Calculated properties

Q: What does DFT (LDA) give for wurtzite zinc oxide?
A: The electron effective mass m* is 0.14 m_e.
When it is measured, the electron mass is 0.29 m_e.

Task: estimate the DFT-PBEsol result for O6Sr2TiZr [#124] (+2% (001) biaxial strain).
Answer: average volume per atom 13.2 Å^3/atom

Task: estimate the SevenNet-0 (machine-learned potential) result for rock-salt NbC [Fm-3m] (remark: without LO-TO splitting).
Answer: highest-frequency Γ mode without LO–TO splitting 383 cm^-1
Experiment gives it a zone-centre TO phonon of 17 THz (zone-centre optical mode, TO and LO not distinguished).

Task: estimate the DFT-PBEsol result for AgCuPd2 [#225].
Answer: average volume per atom 14.4 Å^3/atom

Q: What does AM05 give for Al3Rh [#166]?
A: The average volume per atom is 15.0 Å^3/atom.

Q: What does DFT-PBEsol give for LaAlO3 [P3m1] (remark: without LO-TO splitting)?
A: The highest-frequency Γ mode without LO–TO splitting is 710 cm^-1.

Q: What does DFT-PBE give for rocksalt scandium nitride [#225] (-1% (001) biaxial strain)?
A: The N(E) within ~0.2 eV of E_F is 0.025 states/eV per atom, the ΔE vs. the undeformed cell is 3.505 meV/atom and the mean in-plane normal stress in the tension-positive convention is -4.838 GPa.

Q: What does WC give for NSiVZr [#160]?
A: The N(E) within ~0.2 eV of E_F is 0.659 states/eV per atom and the average band velocity magnitude at E_F is 3.215 10⁵ m/s.

Q: What does PET-OMat-S (machine-learned potential) give for FeB-type TiSi [Pnma] (+3% uniaxial strain along [001], other dimensions held) (remark: without LO-TO splitting)?
A: The highest-frequency Γ mode without LO–TO splitting is 425 cm^-1.

Task: estimate the DFT-PBE result for Au4MnO4 [I-42m] (+1.5% uniaxial strain along [001]).
Answer: calculated band-gap energy 0.00 eV

Q: What does MACE-MPA-0 (machine-learned potential) give for BiLaO6Ti2 [#155]?
A: The softest optical mode frequency at q = 0 (negative if unstable) is -94.41 cm^-1.

Q: What does DFT (LDA) give for ordered Cs0.5Rb0.5Br4 [#7] (remark: doubtful)?
A: The electron effective mass m* is 2.29 m_e.

Q: What does DFT-PBEsol give for Ge2PbSi [#156] (at the lattice parameters of SnSiGe2)?
A: The N(E) within ~0.2 eV of E_F is 0.194 states/eV per atom and the average band velocity magnitude at E_F is 4.182 10⁵ m/s.

Q: What does PET-OMAD-S (machine-learned potential) give for wurtzite indium arsenide [#186]?
A: The average volume per atom is 28.3 Å^3/atom.
Experiment gives InAs (F-43m) a volume of 27.79 Å³/atom (diffraction).

Q: What does DFT-PBEsol give for BeCd3S2Se2 [#156] (+1% (11-20) biaxial strain)?
A: The lattice parameter a is 4.047 Å, the c lattice constant is 13.59 Å, the ρ is 4.951 g/cc, the ⟨d_NN⟩ is 2.412 Å, the shortest S–neighbor distance in the first coordination shell is 2.080 Å and the longest S–neighbour distance in the first coordination sphere is 2.521 Å.

Task: estimate the DFT-PBEsol result for CoIr2PtSi4 [#6].
Answer: ρ 11.38 g/cc, ⟨d_NN⟩ 2.354 Å, lattice parameter a 5.375 Å, unit-cell edge length b 3.350 Å, c lattice constant 6.083 Å and β (conventional cell) 90.08 °